Calculated properties

Sc2InY2N5 in C2/m by HSE06 → V/N 12.9 Å^3/atom
rhombohedral TiTa₄ intermetallic in R3̄m, rhombohedral by PET-OMat-S (machine-learned potential) → V/N 18.0 Å^3/atom
tetragonal Al₂CS in P4̄m2, tetragonal by LDA → V/N 15.0 Å^3/atom
Y2Ru4Ge2AsP in Amm2 by vdW-DF → V/N 18.2 Å^3/atom
monoclinic Zr₂Au intermetallic in C2/m, monoclinic by HSE06 → V/N 21.1 Å^3/atom; vs experiment: Zr2Au (I4/mmm): volume = 20.52 Å³/atom (diffraction)
cubic NbCo₂Ti intermetallic in Fm3̄m, cubic by HSE03 → V/N 14.3 Å^3/atom
tetragonal Ti₂CuPd₅ intermetallic in I4/mmm, tetragonal by EAM (force field) → V/N 15.4 Å^3/atom
trigonal Ca₂LaO₃ (calcium lanthanum oxide) in P3̄m1, trigonal by r2SCAN → V/N 14.9 Å^3/atom
hexagonal CaYPt₄In₂ intermetallic in P6̄m2, hexagonal by BLYP → V/N 21.9 Å^3/atom
WRhAl in P3112 by PBEsol → V/N 14.4 Å^3/atom
TiTaWMo in Pm by r2SCAN+rVV10 → V/N 16.3 Å^3/atom
orthorhombic SrZnGa intermetallic in Imm2, orthorhombic by PET-OMat-S (machine-learned potential) → V/N 24.3 Å^3/atom